crystal	space group	case	method	remark	result	measured
InAlZnS2Te2	C2	-	DFT (LDA)	-	calculated Eg^dir 0.830 eV	-
W-Co-Ru compound WCoRu3	Cm	-0.5% uniaxial strain along [001]	DFT-r2SCAN	-	distance from W to its farthest first-shell neighbor 2.722 Å; mean lateral strain ε_lat 0.180 %	-
Ta-V-Pt-Ni compound TaVPt4Ni2	C222	-	DFT-r2SCAN	-	lattice parameter a 5.354 Å; lattice parameter b 7.852 Å; c 5.356 Å; theoretical density 16.66 g/cc; mean NN distance 2.660 Å	-
B19 RhMo	-	+1% biaxial strain in the (100) plane	DFT-PBEsol	-	volume 14.5 A^3/atom	-
Pd-Sn compound Pd3Sn	Fm-3m	on the lattice of Ni3Sn	DFT-PBEsol	-	N(E) within ~0.2 eV of EF 0.324 states/eV per atom; Fermi-surface average of vF 10.09 10⁵ m/s; elastic stiffness constant C11 504.1 GPa; elastic stiffness constant C12 534.3 GPa; elastic stiffness constant C44 246.5 GPa	-
3C-SiC	F-43m	-	AM05	-	average high-frequency dielectric constant 7.048; directionally averaged long-wavelength refractive index 2.655; birefringence Δn (ne − no) 0.000	electronic permittivity = 6.5 (3C), refractive index = 2.6446 (β, at 616 nm); SiC (moissanite, P63mc): size of the birefringence = 0.043 (synthetic)
CClN	Pmmn	at 1.5 GPa	PBEsol+D3(BJ)	without LO-TO splitting	ω_max(Γ) 2201 1/cm	CClN (Pmmn) at ambient pressure: highest zone-centre phonon = 2210 cm⁻¹ (polycrystal, 78 K, Raman)
WC	P4/nmm	-	DFT-PBEsol	-	N(E) within ~0.2 eV of EF 0.449 states/eV per atom; Fermi-surface average of vF 7.409 10⁵ m/s	-
La-Fe-Ir-Pb compound La2FeIr4Pb3	P-4m2	-	DFT-HSE06	-	N(E) within ~0.2 eV of EF 0.516 states/eV per atom; spin polarisation near the Fermi level -24.89 %; largest local magnetic moment (spin contribution) 3.460 Bohr magnetons	-
Zr2ZnAl	Pmmm	-	DFT-PBEsol	-	lowest zone-center optical phonon frequency (negative if imaginary) 123.2 1/cm	-
K4Cs2I5Br	Amm2	+5.4% shear strain between [001] and [010]	PET-OMat-S+D3(BJ) (machine-learned potential)	-	strain energy per atom 1.019 meV/atom; shear stress 0.133 GPa	-
Cr-Ni-Al compound CrNi2Al	P4_2/mmc	-	SevenNet-0 (machine-learned potential)	-	ΔHf -0.19 eV atom⁻¹	-
Ru-Ir-Co compound Ru2Ir9Co	P4/mmm	-	PET-OMat-S (machine-learned potential)	-	elastic stiffness constant C44 243.8 GPa; ν (Hill average) 0.226; polycrystalline longitudinal sound velocity 5.440 km s⁻¹; vt (polycrystal) 3.235 km s⁻¹; Debye temperature derived from elastic moduli 441.4 K	-
rock-salt HgSe	Fm-3m	-	DFT-HSE06	doubtful: it includes the strain energy of another functional's geometry	total-energy difference E − E_P63/mmc 99.99 meV/atom	-
AlTe (aluminum telluride)	Fm-3m	on the lattice of InTe	WC+SOC	-	calculated band gap 0.00 eV	-
Al7As4Sb3	R3	+2.4% uniaxial strain along [0001]	DFT (LDA)	-	conduction-band effective mass 0.35 mₑ	-
Ni2Co3Ru5	Amm2	Amm2 order with 40% unlike pairs	OFR2	doubtful: it includes the strain energy of another functional's geometry	energy relative to the Amm2 ordering with 60% unlike pairs 2.774 meV/atom	-
ordered GaSb0.25As0.75	Cm	-	DFT-HSE06	-	volume 24.4 A^3/atom	-
Ti4Nb5	P-3m1	-	DFT-HSE06	-	ΔHf 0.11 eV atom⁻¹	-
Mg3CrO6 (magnesium chromium oxide)	R3	-	DFT-r2SCAN	-	bulk modulus 135 GPa	-
Ta3CrW2C3 (tantalum chromium tungsten carbide)	P3m1	-	DFT-HSE06	-	calculated band gap 0.00 eV	-
NaIBr2	R-3m	-	PBEsol+D3	doubtful: it relaxed to a cell whose proportions differ from the given one's by over 8%	conduction-band effective mass 0.35 mₑ	-
La2RhPt3Sn4	P-4m2	at 6 GPa	DFT-r2SCAN	-	relative volume change -4.524 %	-
HfZr3Mo2Si4 (hafnium zirconium molybdenum silicide)	Amm2	-	DFT-PBEsol	-	volume 16.6 A^3/atom	-
CaCuO2 (calcium copper oxide)	Cmmm	+3% biaxial strain in the (010) plane	OFR2	-	N(E) within ~0.2 eV of EF 0.271 states/eV per atom	-
C4H20Cl6Ir2O6	P-1	+3% uniaxial strain along [100], other dimensions held	HSE12	-	calculated Eg^dir 4.306 eV	-
Ba2PbTiO6 (barium lead titanium oxide)	Fm-3m	-	DFT-HSE06	-	calculated band gap 2.94 eV	-
PBr5	P4/nmm	-	HSEsol	-	calculated band gap 0.68 eV	-
Hf4CoNi3Si4 (hafnium cobalt nickel silicide)	Pmm2	on the lattice of V4CoNi3Si4	DFT-r2SCAN	-	mean NN distance 2.265 Å; average distance from the Hf site to the atoms in its nearest-neighbour shell 2.607 Å	-
NbIr3Al2	P4/mmm	-	AM05	doubtful: it includes the strain energy of another functional's geometry	ΔHf -0.83 eV atom⁻¹	-
Sr3Sc2O6	I4/mmm	+6.75% shear strain between [100] and [001]	GW (G0W0 from r2SCAN)	-	calculated band gap 4.10 eV	-
Au-Sn compound Au4Sn	I4/m	-	BEEF-vdW	-	N(E) within ~0.2 eV of EF 0.370 states/eV per atom	-